Simulation summary

Crystal & Space group & Case & Functional & Remark & Result & lab value \\
\hline
Sb$_2$Se & C2/m, no. 12 & - & MACE-MPA-0 (machine-learned potential) & doubtful: it relaxed to a cell whose proportions differ from the given one's by over 8% & arithmetic mean of the Voigt and Reuss shear moduli 5.50 GPa; E$_{VRH}$ 14.30 GPa; Poisson's ratio from the Hill-averaged bulk and shear moduli 0.301; longitudinal wave velocity of the polycrystalline aggregate 1.936 km/s; polycrystalline shear wave velocity 1.034 km/s; Debye temperature Θ$_D$ from the average sound velocity 105.4 K & - \\
cinnabar-type CdTe & - & - & DFT (PBEsol) & - & arithmetic mean of the Voigt and Reuss shear moduli 17.05 GPa; E$_{VRH}$ 45.59 GPa; C11 65.00 GPa; C12 30.75 GPa; C13 39.74 GPa; C33 73.16 GPa & CdTe (F-43m): shear modulus 13.9 GPa (polycrystal); CdTe (cubic, F-43m): Young's modulus 36.52 GPa \\
LuZrSi2 & Amm2 & - & PET-OMat-S (machine-learned potential) & - & arithmetic mean of the Voigt and Reuss shear moduli 72.74 GPa; E$_{VRH}$ 180.7 GPa; Poisson's ratio from the Hill-averaged bulk and shear moduli 0.242; longitudinal wave velocity of the polycrystalline aggregate 5.494 km/s; polycrystalline shear wave velocity 3.204 km/s; Debye temperature Θ$_D$ from the average sound velocity 397.3 K & - \\
Ga$_5$N$_2$P$_2$As & C2, no. 5 & C2 configuration & PET-OMat-S+D3(BJ) (machine-learned potential) & - & arithmetic mean of the Voigt and Reuss shear moduli 56.05 GPa; E$_{VRH}$ 142.0 GPa; highest zone-center phonon frequency of the computed cell 538.0 1/cm; relative energy E$_{rel}$ (reference: Imm2 ordering) -1.418 meV atom⁻¹; Poisson's ratio from the Hill-averaged bulk and shear moduli 0.267; empirical-model Hv 8.464 GPa & - \\
LaHgPb & P63mc & - & PET-MAD-S 1.6 (machine-learned potential) & doubtful: it relaxed to a cell whose proportions differ from the given one's by over 8% & arithmetic mean of the Voigt and Reuss shear moduli 18.21 GPa; E$_{VRH}$ 48.78 GPa; C11 83.50 GPa; C12 48.91 GPa; C13 42.26 GPa; C33 49.13 GPa & - \\
potassium lithium thallium antimonide (KLiTlSb) & R3m, no. 160 & - & DFT (PBEsol) & - & arithmetic mean of the Voigt and Reuss shear moduli 9.05 GPa; E$_{VRH}$ 23.22 GPa; C11 38.98 GPa; C12 14.47 GPa; C13 10.93 GPa & - \\
RbMgCrBr6 & P312 & - & PET-OMat-S (machine-learned potential) & - & arithmetic mean of the Voigt and Reuss shear moduli 6.97 GPa; E$_{VRH}$ 17.97 GPa; C11 33.02 GPa; C12 12.30 GPa; C13 8.49 GPa; C33 15.10 GPa & - \\
Fe8Co3Pt2Ni3 & Amm2 & - & EAM (force field) & - & arithmetic mean of the Voigt and Reuss shear moduli 42.64 GPa; E$_{VRH}$ 117.0 GPa; Poisson's ratio from the Hill-averaged bulk and shear moduli 0.372; longitudinal wave velocity of the polycrystalline aggregate 4.430 km/s; polycrystalline shear wave velocity 2.001 km/s; Debye temperature Θ$_D$ from the average sound velocity 296.8 K & - \\
Bi$_2$Sr$_5$OS & P4/mmm, no. 123 & - & SevenNet-0 (machine-learned potential) & - & arithmetic mean of the Voigt and Reuss shear moduli 10.82 GPa; E$_{VRH}$ 29.80 GPa; C11 78.19 GPa; C12 27.14 GPa; C13 22.70 GPa; C33 63.57 GPa & - \\
cobalt copper oxide (CoCuO$_4$) & Cmmm, no. 65 & constrained to the IrCuO$_4$ lattice & DFT (PBEsol) & doubtful & arithmetic mean of the Voigt and Reuss shear moduli 36.21 GPa; E$_{VRH}$ 90.87 GPa; Poisson's ratio from the Hill-averaged bulk and shear moduli 0.255; longitudinal wave velocity of the polycrystalline aggregate 4.674 km/s; polycrystalline shear wave velocity 2.681 km/s; Debye temperature Θ$_D$ from the average sound velocity 408.2 K & - \\
Y2Cu2Te & P-6m2 & - & PET-OMat-S (machine-learned potential) & - & arithmetic mean of the Voigt and Reuss shear moduli 22.62 GPa; E$_{VRH}$ 61.13 GPa; C11 96.23 GPa; C12 58.00 GPa; C13 50.39 GPa; C33 106.3 GPa & - \\
CaNi2AlSi & I-4m2 & - & MACE-MPA-0 (machine-learned potential) & - & arithmetic mean of the Voigt and Reuss shear moduli 36.27 GPa; E$_{VRH}$ 94.67 GPa; C11 124.2 GPa; C12 49.99 GPa; C13 67.74 GPa; C33 108.8 GPa & - \\
TiCo$_4$Cu intermetallic & F$\bar{4}$3m, no. 216 & - & SevenNet-l3i5 (machine-learned potential) & - & arithmetic mean of the Voigt and Reuss shear moduli 72.80 GPa; E$_{VRH}$ 188.9 GPa; C11 236.8 GPa; C12 114.9 GPa; C44 82.00 GPa; Poisson's ratio from the Hill-averaged bulk and shear moduli 0.297 & - \\
Ni$_2$Ge$_2$TeSe & P2$_1$, no. 4 & - & PET-OMat-S (machine-learned potential) & - & arithmetic mean of the Voigt and Reuss shear moduli 40.97 GPa; E$_{VRH}$ 107.3 GPa; Poisson's ratio from the Hill-averaged bulk and shear moduli 0.310; longitudinal wave velocity of the polycrystalline aggregate 4.502 km/s; polycrystalline shear wave velocity 2.364 km/s; Debye temperature Θ$_D$ from the average sound velocity 302.0 K & - \\
Sc$_4$Te$_3$Se & Fm$\bar{3}$m, no. 225 & - & PET-MAD-S 1.6 (machine-learned potential) & doubtful & arithmetic mean of the Voigt and Reuss shear moduli 31.98 GPa; E$_{VRH}$ 83.49 GPa; highest zone-center phonon frequency of the computed cell 225.8 1/cm; relative energy E$_{rel}$ (reference: Cmmm ordering) 40.92 meV atom⁻¹; Poisson's ratio from the Hill-averaged bulk and shear moduli 0.305; longitudinal wave velocity of the polycrystalline aggregate 4.559 km/s & - \\
Ag$_5$Cu$_2$Au intermetallic & Amm2, no. 38 & - & EAM (force field) & doubtful: it relaxed to a cell whose proportions differ from the given one's by over 8% & arithmetic mean of the Voigt and Reuss shear moduli 34.73 GPa; E$_{VRH}$ 94.83 GPa; highest zone-center phonon frequency of the computed cell 193.6 1/cm; relative energy E$_{rel}$ (reference: Pmm2 ordering) 7.049 meV atom⁻¹; Poisson's ratio from the Hill-averaged bulk and shear moduli 0.365; longitudinal wave velocity of the polycrystalline aggregate 3.816 km/s & - \\
V$_9$Re$_4$ intermetallic & R$\bar{3}$m, no. 166 & - & PET-OMat-S (machine-learned potential) & - & arithmetic mean of the Voigt and Reuss shear moduli 71.26 GPa; E$_{VRH}$ 193.8 GPa; C11 340.8 GPa; C12 171.3 GPa; C13 180.1 GPa; C33 333.2 GPa & - \\
Cd$_2$MgSSe$_2$ & Imm2, no. 44 & - & DFT (PBEsol) & - & arithmetic mean of the Voigt and Reuss shear moduli 15.91 GPa; E$_{VRH}$ 43.41 GPa; Poisson's ratio from the Hill-averaged bulk and shear moduli 0.364; longitudinal wave velocity of the polycrystalline aggregate 4.007 km/s; polycrystalline shear wave velocity 1.852 km/s & - \\
scandium aluminum boride (ScAl$_2$B$_6$) & P6/mmm, no. 191 & - & MACE-MPA-0 (machine-learned potential) & - & arithmetic mean of the Voigt and Reuss shear moduli 111.8 GPa; E$_{VRH}$ 284.4 GPa; C11 435.1 GPa; C12 136.4 GPa; C13 96.69 GPa; C33 358.1 GPa & - \\
lutetium chromium aluminum oxide (LuCr$_2$AlO$_6$) & R3, no. 146 & - & DFT (r2SCAN) & - & arithmetic mean of the Voigt and Reuss shear moduli 105.2 GPa; E$_{VRH}$ 271.5 GPa; C11 368.1 GPa; C12 172.2 GPa; C13 141.6 GPa; C33 306.6 GPa & - \\
potassium thallium iodide (KTlI$_2$) & R$\bar{3}$m, no. 166 & - & DFT (r2SCAN) & - & arithmetic mean of the Voigt and Reuss shear moduli 6.38 GPa; E$_{VRH}$ 16.63 GPa; C11 22.26 GPa; C12 7.82 GPa; C13 12.16 GPa & - \\
R-Nb$_2$O$_5$ & - & - & rVV10 & - & arithmetic mean of the Voigt and Reuss shear moduli 50.99 GPa; E$_{VRH}$ 137.6 GPa; Poisson's ratio from the Hill-averaged bulk and shear moduli 0.349; longitudinal wave velocity of the polycrystalline aggregate 7.086 km/s; polycrystalline shear wave velocity 3.414 km/s; Debye temperature Θ$_D$ from the average sound velocity 469.5 K & Nb2O5 (P2/m): shear modulus 58.5 GPa (polycrystal, 295 K, sonic resonance), Poisson's ratio 0.32 (polycrystal, 295 K, sonic resonance); Nb2O5 (phase not stated): Young's modulus 180 GPa (298 K) \\
CsSbF4 & C2 & - & DFT (PBEsol) & - & arithmetic mean of the Voigt and Reuss shear moduli 5.03 GPa; E$_{VRH}$ 13.64 GPa; Poisson's ratio from the Hill-averaged bulk and shear moduli 0.355; longitudinal wave velocity of the polycrystalline aggregate 2.303 km/s; polycrystalline shear wave velocity 1.091 km/s & - \\
ZnPb$_3$Se$_2$Te$_2$ & R$\bar{3}$m, no. 166 & - & GFN1-xTB (tight binding) & - & arithmetic mean of the Voigt and Reuss shear moduli 13.85 GPa; E$_{VRH}$ 39.08 GPa; C11 84.74 GPa; C12 64.49 GPa; C13 64.49 GPa; C33 108.3 GPa & - \\
silver copper aluminum selenide (Ag$_2$CuAlSe$_4$) & I$\bar{4}$, no. 82 & - & PET-MAD-S 1.6 (machine-learned potential) & - & arithmetic mean of the Voigt and Reuss shear moduli 7.80 GPa; E$_{VRH}$ 22.37 GPa; C11 62.65 GPa; C12 56.34 GPa; C13 52.02 GPa; C33 65.42 GPa & - \\
Zn$_2$Cd$_2$STe$_3$ & R3m, no. 160 & - & PET-OMAD-S (machine-learned potential) & - & arithmetic mean of the Voigt and Reuss shear moduli 16.96 GPa; E$_{VRH}$ 45.29 GPa; C11 67.00 GPa; C12 32.49 GPa; C13 31.86 GPa; C33 88.45 GPa & - \\
Ta$_5$W$_4$Mo intermetallic & P4/mmm, no. 123 & - & EAM (force field) & - & arithmetic mean of the Voigt and Reuss shear moduli 99.68 GPa; E$_{VRH}$ 262.3 GPa; C11 343.7 GPa; C12 183.7 GPa; C13 184.0 GPa; C33 344.3 GPa & - \\
RbMg4Sb3 & P4/mmm & - & SevenNet-0 (machine-learned potential) & - & arithmetic mean of the Voigt and Reuss shear moduli 8.86 GPa; E$_{VRH}$ 22.81 GPa; C11 39.37 GPa; C12 11.92 GPa; C13 10.05 GPa; C33 23.70 GPa & - \\
ZrHfSnS6 & P3m1 & - & rev-vdW-DF2 & - & arithmetic mean of the Voigt and Reuss shear moduli 24.71 GPa; E$_{VRH}$ 60.56 GPa; C11 134.3 GPa; C12 28.75 GPa; C13 9.79 GPa & - \\
Sr$_2$Pt intermetallic & R$\bar{3}$m, no. 166 & - & SevenNet-l3i5 (machine-learned potential) & - & arithmetic mean of the Voigt and Reuss shear moduli 6.46 GPa; E$_{VRH}$ 16.99 GPa; C11 27.53 GPa; C12 11.66 GPa; C13 10.55 GPa; C33 19.26 GPa & - \\
Ta2Co2AlSb & I-42d & - & SevenNet-0 (machine-learned potential) & - & arithmetic mean of the Voigt and Reuss shear moduli 41.81 GPa; E$_{VRH}$ 115.9 GPa; C11 235.1 GPa; C12 142.6 GPa; C13 136.4 GPa; C33 231.3 GPa & - \\
Nb & Fd$\bar{3}$m, no. 227 & - & SevenNet-l3i5 (machine-learned potential) & - & arithmetic mean of the Voigt and Reuss shear moduli 35.08 GPa; E$_{VRH}$ 99.14 GPa; C11 223.4 GPa; C12 173.3 GPa; C44 43.92 GPa; Poisson's ratio from the Hill-averaged bulk and shear moduli 0.413 & Nb (A2, Im-3m): Young's modulus 108 GPa; Nb (bcc, Im-3m): shear modulus 37.5 GPa (polycrystal, 298 K), Poisson's ratio 0.397 (298 K) \\